At the DFT-HSE06 level, Ga3La (C2/m) shows a density of states within about 0.2 eV of the Fermi level of 0.164 states/eV per atom. At the HISS+SOC level, the (100) surface of WNi3 (I4/mmm) (5.3 Å film) (remark: doubtful: it includes the strain energy of another functional's geometry) shows a surface energy of 3.10 J/m². At the DFT-r2SCAN level, CuSrSb (P6_3/mmc) shows a shear modulus (Hill average) of 37.63 GPa, a Young's modulus (Hill average) of 91.45 GPa, a Poisson's ratio (Hill average) of 0.215, a longitudinal speed of sound in a polycrystal of 4.232 km/s, a transverse speed of sound in a polycrystal of 2.550 km/s and an elastic Debye temperature of 283.0 K. Experiment gives it a shear modulus of 35 GPa (polycrystal, 99% dense, 295 K, sing-around ultrasonics), a Young's modulus of 85 GPa (polycrystal, 99% dense, 295 K, sing-around ultrasonics), a longitudinal speed of sound of 4.24 km/s (at room temperature, by ultrasonic pulses, on a polycrystal), a transverse speed of sound of 2.5 km/s (polycrystal, 295 K, ultrasonic pulse) and a Debye temperature of 279 K (polycrystal, from elastic constants, from room-temperature ultrasonic sound velocities). According to DFT-PBEsol, PbCsAs (Cm) has a theoretical widest gap near the Fermi level of 0.589 eV and a theoretical gap between filled and empty levels of 0.589 eV. According to DFT-PBEsol, Ni6FeGe (P4/mmm) has a density of states within about 0.4 eV of the Fermi level of 0.808 states/eV per atom, a spin polarisation near the Fermi level of -32.16 % and a largest spin moment on one atom of 2.908 μB. At the DFT-PBEsol level, Li8TeSe3O16 (P2) shows a transverse speed of sound in a polycrystal of 3.344 km/s and an elastic Debye temperature of 512.8 K. According to PET-OMat-S (machine-learned potential), Mn substituting for Ir in NaBaIrH6 (F-43m) (1 in 4) has a substitution energy of 2.42 eV. According to PET-MAD-S 1.6 (machine-learned potential), a neutral vacant gallium site (5-fold site) in Ga6RhSr (P4/mmm) (32-atom supercell, referenced to the pure elements) has a defect formation energy of 1.07 eV. According to DFT-PBEsol, chalcopyrite AlCuSe2 has a hole mass (harmonic mean over directions) of 0.320 m_e, a shear modulus (Hill average) of 29.48 GPa, a Young's modulus (Hill average) of 77.99 GPa, an elastic constant C11 of 97.94 GPa, an elastic constant C12 of 59.73 GPa and an elastic constant C13 of 61.65 GPa. At the DFT-HSE06 level, a tin-on-aluminum substitution (site 3 of 4) in Al4NP3 (Cm) (1 out of 16) shows a substitution energy of 2.51 eV. At the r2SCAN+SOC level, a neutral ruthenium antisite on the platinum site in PtRu5 (P-62m) (36-atom simulation cell) shows a density of states within about 0.4 eV of the Fermi level of 0.870 states/eV per atom. At the DFT-r2SCAN level, a neutral vacant tin site (site 1 of 2) in Sn3GaCuO8 (Cm) (26-atom simulation cell) shows a density of states within about 0.4 eV of the Fermi level of 0.221 states/eV per atom.